{"formula": "Ba8Pd4TeS3", "sg": "#12", "xc": "r2SCAN", "hole eff. mass (directional harmonic avg.) [m_0]": 0.224, "excess enthalpy over a mechanical mixture of Imma Ba2PdS and Imma Ba2PdTe [meV per atom]": 14.66}
{"formula": "Hf7TiC6N2", "sg": "#8", "xc": "r2SCAN", "lattice parameter a [Å]": 21.21, "lattice constant b [Å]": 3.245, "cell length c [Å]": 5.619}
{"formula": "SrZnO2", "sg": "#152", "case": "P substituting for O (PO), substituted fraction x = 1/18", "xc": "PBEsol", "remark": "doubtful: this method may have relaxed the cell to another structure than the given one", "calculated largest gap near EF [eV]": 1.545, "calculated energy gap between occupied and unoccupied states [eV]": 0.110, "experimental value": "SrZnO2 (Pnma): band gap = 3.95 eV (nanostructure, optical absorption edge)"}
{"formula": "Cu3Nb2O8", "sg": "#2", "case": "(010) slab, 4.8 Å thick layer", "xc": "PET-OMat-S (machine-learned potential)", "remark": "not the ground state", "E_surf [J/m2]": 1.05}
{"formula": "In6Ga", "sg": "#12", "xc": "r2SCAN", "mean density of states in a window of roughly ±0.4 eV centred on EF [states/eV per atom]": 0.446}
{"formula": "Rh3Cu4Ni", "sg": "#65", "xc": "PBEsol", "formation enthalpy [eV/atom]": 0.14}
{"formula": "Rb2MnHgCl6", "sg": "#148", "xc": "HSE12s", "remark": "not the ground state", "net magnetic moment μ [μ_B/atom]": 0.50}
{"formula": "Ga6AlInAs7Sb", "sg": "#8", "xc": "HSE06", "formation enthalpy [eV/atom]": -0.42}
{"formula": "Ti4InGa", "sg": "#12", "case": "(100) slab, 13.5 Å thick layer", "xc": "LDA", "mean density of states in a window of roughly ±0.2 eV centred on EF [states/eV per atom]": 1.423}
{"formula": "TaSi2C3", "sg": "#36", "case": "(110) slab, 14.8 Å thick layer", "xc": "TASK", "mean density of states in a window of roughly ±0.2 eV centred on EF [states/eV per atom]": 0.263}
{"formula": "La2CoMnO6", "sg": "R-3", "case": "(11-20) surface, 8.2 Å film", "xc": "r2SCAN", "calculated band-gap energy [eV]": 0.43}
{"formula": "Mg2SiO4", "sg": "Cmc21", "case": "Nb substituting for Mg (4-fold site), 1 in 12", "xc": "r2SCAN", "net spin magnetic moment per cell [μB]": 1, "maximum local spin moment [μB]": 0.607}
{"formula": "Zr2Sn3S10", "sg": "#164", "case": "Bi substituting for Sn (BiSn) (site 2 of 2), substituted fraction x = 1/9", "xc": "r2SCAN", "remark": "doubtful: it includes the strain energy of another functional's geometry", "substitution energy E_sub [eV]": 1.41}
{"formula": "FeNi5W2", "sg": "#139", "xc": "TM", "remark": "doubtful: it includes the strain energy of another functional's geometry", "excess enthalpy over a mechanical mixture of Pm-3m Fe3W and Pm-3m Ni3W [meV per atom]": -50.87}
{"formula": "Co7NiB8", "sg": "#6", "case": "neutral B vacancy defect (VB) (site 3 of 8), calculated in a cell of 32 atoms", "xc": "PBEsol", "remark": "doubtful: the average over energy may be far from the value at the Fermi level itself, and can even change the other way", "mean density of states in a window of roughly ±0.4 eV centred on EF [states/eV per atom]": 0.586}
{"formula": "BaAuGe", "sg": "#187", "case": "(11-20) slab, 4.4 Å thick layer", "xc": "LDA", "mean density of states in a window of roughly ±0.2 eV centred on EF [states/eV per atom]": 1.164}